Calculated properties

1. WMoS3Se (space group Cm), nanosheet, 1L: PBE+D3(BJ) (remark: doubtful) conduction band minimum below the vacuum level 4.08 eV
2. zinc-blende GaSb(1 1 0) surface, 4.3 Å thick film: LDA conduction band minimum below the vacuum level 4.01 eV [measured: electron affinity = 4.06 eV (single crystal, (110) face, photoelectric threshold minus gap)]
3. diamond cubic Si(0 0 1) surface, hydrogen-terminated film, 4.1 Å thick: HSE06@PBE conduction band minimum below the vacuum level 3.08 eV
4. GaAlO3 (space group R-3), (0001) surface, 8.9 Å film: GGA-PBEsol conduction band minimum below the vacuum level 3.06 eV
5. TiSiC2(10-10) surface (space group P6_3mc), 13.8 Å thick film: GGA-PBE conduction band minimum below the vacuum level 2.99 eV
6. Li2TaNbO6 (space group R-3), (11-20) surface, 5.2 Å film: GGA-PBEsol conduction band minimum below the vacuum level 3.55 eV
7. ordered AlAs0.5Sb0.5(11-20) surface (space group R3m), 10.5 Å thick film: GGA-PBE conduction band minimum below the vacuum level 4.49 eV
8. YSc4N5 (space group I4/mmm), (110) surface, 4.6 Å film: GGA-PBEsol conduction band minimum below the vacuum level 2.79 eV
9. ScTaO4(1 0 0) surface (space group I-4m2), 7.8 Å thick film: GGA-PBE conduction band minimum below the vacuum level 3.71 eV
10. ordered Hf0.5Zr0.5Se2 (space group C2/m), nanosheet, 2-layer-thick film: rev-vdW-DF2 conduction band minimum below the vacuum level 5.34 eV
11. alpha-SnSe, nanosheet, 2-layer-thick film: HSEsol conduction band minimum below the vacuum level 3.53 eV [measured: SnSe (orthorhombic (GeS-type, Pnma)): electron affinity = 4.03 eV ((100) face, photoemission plus optical absorption)]
12. Ca2PbO4 (space group Pbam), (010) surface, 9.7 Å film: r²SCAN conduction band minimum below the vacuum level 3.26 eV
13. ordered GeS0.5Se0.5 (space group P2_1/m), nanosheet, 1L: HSE06@PBE conduction band minimum below the vacuum level 3.05 eV
14. BaZnPF(1 0 0) surface (space group P4/nmm), 4.2 Å thick film: GGA-PBE conduction band minimum below the vacuum level 2.86 eV
15. GaBSb2 (space group R3m), (11-20) surface, 8.1 Å film: GGA-PBE conduction band minimum below the vacuum level 4.32 eV
16. rock-salt BaS (space group Fm-3m), (110) surface, 11.4 Å film: HSE06 conduction band minimum below the vacuum level 1.76 eV [measured: BaS (cubic, Fm-3m): electron affinity = 0.84 eV (800 K)]
17. orthorhombic BaI2 (space group Pnma), (001) surface, 15.9 Å film: r²SCAN conduction band minimum below the vacuum level 2.67 eV
18. ordered ZnS0.5Se0.5(11-20) surface (space group R3m), 3.9 Å thick film: GGA-PBEsol conduction band minimum below the vacuum level 3.29 eV
19. Zn5S2Se2Te (space group Imm2), (100) surface, 4.0 Å film: GGA-PBE conduction band minimum below the vacuum level 2.74 eV
20. TiS3 (space group P2_1/m), nanosheet, 2-layer-thick film: LDA conduction band minimum below the vacuum level 5.42 eV
21. wurtzite MgTe(10-10) surface, 4.0 Å thick film: PBE+D3(BJ) conduction band minimum below the vacuum level 2.96 eV
22. 2H-WS2, nanosheet, 2-layer-thick film: rev-vdW-DF2 conduction band minimum below the vacuum level 4.15 eV [measured: WS2 (R3m): electron affinity = 3.62 eV (film, 1 layer, inverse photoemission with UPS)]
23. YNbO4(1 0 0) surface (space group P2_1), 5.2 Å thick film: r²SCAN conduction band minimum below the vacuum level 3.96 eV
24. zinc-blende InP(1 1 0) surface, 10.4 Å thick film: GGA-PBE conduction band minimum below the vacuum level 4.09 eV [measured: electron affinity = 4.4 eV ((110) face, derived from the photoelectric threshold)]
25. ordered InSe0.5S0.5 (space group R3m), nanosheet, 4-layer-thick film: r²SCAN+rVV10 (remark: doubtful) conduction band minimum below the vacuum level 4.49 eV
26. ordered GeSe0.75S0.25, nanosheet: r²SCAN conduction band minimum below the vacuum level 3.15 eV
27. chalcopyrite GaP0.5As0.5(1 1 0) surface (space group I-42d), 9.8 Å thick film: PBE+D3 conduction band minimum below the vacuum level 4.28 eV
28. corundum-type In2O3(0001) surface (space group R-3c), 9.7 Å thick film: GGA-PBE conduction band minimum below the vacuum level 5.27 eV [measured: In2O3 (Ia-3): electron affinity = 4.5 eV]
29. SnSe2(1 1 0) surface (space group I-42d), 17.8 Å thick film: GGA-PBE conduction band minimum below the vacuum level 5.00 eV [measured: SnSe2 (P-3m1): electron affinity = 5.18 eV (n-type)]
30. rock-salt RbH(1 1 0) surface, 12.6 Å thick film: r²SCAN+rVV10 conduction band minimum below the vacuum level 0.55 eV
31. TiGeO4(0 1 0) surface (space group Cmmm), 9.8 Å thick film: r²SCAN conduction band minimum below the vacuum level 6.60 eV
32. P-AuBr, nanosheet, 2-layer-thick film: r²SCAN+D3(BJ) conduction band minimum below the vacuum level 3.45 eV